Q: What does DFT (PBEsol) give for Ca2OsGaO6 in Fm-3m (remark: not the ground state)?
A: The DOS within ~0.2 eV of E_F is 0.326 states/eV per atom, the spin polarisation of the electronic states near the Fermi level is -7.56 %, the G_Hill is 81.41 GPa, the Young's modulus E in the Hill approximation is 212.0 GPa, the elastic stiffness constant C11 is 311.5 GPa and the elastic stiffness constant C12 is 112.0 GPa.

Task: estimate the PET-OMat-S (machine-learned potential) result for Zn6S2Se3Te in Cm (-1.2% uniaxial strain along [010]).
Answer: mean atomic volume 23.2 Å3/atom

Q: What does PET-MAD-S 1.6 (machine-learned potential) give for InAlNSb in R3m?
A: The incompressibility is 69 GPa.

Task: estimate the DFT (PBE) result for Al2AsSb in R3m (-4.5% uniaxial strain along [0001]).
Answer: elastic strain energy 18.19 meV/atom and uniaxial stress σ (positive in tension) -4.748 GPa

Q: What does DFT (PBE) give for AlBiFe2O6 in R3 (on the lattice of TiBiFe2O6)?
A: The net magnetization is 0.00 μ_B/atom.

Task: estimate the HSE06@PBE result for W2S3Te in P3m1.
Answer: computed bandgap 1.01 eV

Q: What does DFT (PBEsol) give for Y2SSe2 in P-6m2 (+2% biaxial strain in the (0001) plane)?
A: The (0001) out-of-plane strain is -0.335 %.

Task: estimate the DFT (PBE) result for ZrPtSi in F-43m.
Answer: computed E_g^dir 1.902 eV

In the lab, unstrained CrSb (P63/mmc) shows an ordered moment of 2.7 μB (for Cr, 298 K, neutron diffraction).
Task: estimate the SCAN result for NiAs-type chromium antimonide (+3.6% biaxial strain in the (10-10) plane, other dimensions held).
Answer: DOS within ~0.2 eV of E_F 0.467 states/eV per atom, average electron speed at the Fermi level 4.514 10⁵ m/s, spin polarisation of the electronic states near the Fermi level 73.67 % and largest on-site spin moment 3.296 μ_B

Experimentally, Ta2O5 (Pmmm) has a volume of 12.73 Å³/atom (diffraction).
Q: What does r2SCAN meta-GGA give for Ta2O5 in Pmmn?
A: The mean atomic volume is 13.9 Å3/atom.

Task: estimate the DFT (PBE) result for InGa2AlO6 in R3 (+1% biaxial strain in the (0001) plane).
Answer: elastic strain energy 2.456 meV/atom and half-trace of the in-plane stress tensor (compression negative) 4.056 GPa

Q: What does r2SCAN meta-GGA give for Pt2Ni3 in I4/mmm?
A: The DOS within ~0.2 eV of E_F is 1.133 states/eV per atom, the spin polarisation of the electronic states near the Fermi level is -67.57 % and the largest on-site spin moment is 0.828 μ_B.

Q: What does MACE-MPA-0+D3(BJ) (machine-learned potential) give for HfPtS4 in P2/m (+1.6% uniaxial strain along [001], other dimensions held)?
A: The elastic strain energy is 1.601 meV/atom and the uniaxial stress σ (positive in tension) is 1.558 GPa.

When Ba2BiTaO6 (R-3) is measured, the band gap is 3.2 eV (film, 40 nm, optical absorption).
Task: estimate the r2SCAN meta-GGA result for cubic Ba2BiTaO6 in Fm-3m (+2% uniaxial strain along [001]).
Answer: computed E_g^dir 2.978 eV

Q: What does DFT (PBE) give for CeYCo6B4 in P6/mmm (+3% biaxial strain in the (0001) plane)?
A: The DOS within ~0.4 eV of E_F is 0.701 states/eV per atom.

Task: estimate the DFT (PBEsol) result for HCdOCl in P6_3mc.
Answer: computed E_g^dir 2.312 eV